| formula | symmetry | case | measured | method | result |
|---|---|---|---|---|---|
| SrMgO$_4$ | C2, no. 5 | - | - | PBEsol | V/N 12.1 Å³ per atom |
| Pd$_2$AgCu$_2$In | P$\bar{6}$m2, no. 187 | - | - | SevenNet-l3i5 (machine-learned potential) | V/N 15.6 Å³ per atom |
| Sb$_2$AsS$_2$ | C2/m, no. 12 | +4.5% isotropic strain within the (100) plane | unstrained Sb2AsS2 (C2/m): volume 24.04 Å³/atom (diffraction) | LDA | V/N 24.2 Å³ per atom |
| CdS (cadmium monosulfide) | R$\bar{3}$m, no. 166 | - | CdS (P63mc): band gap 2.5 eV (298 K) | M06-SX | theoretical band gap E$_g$ 2.10 eV |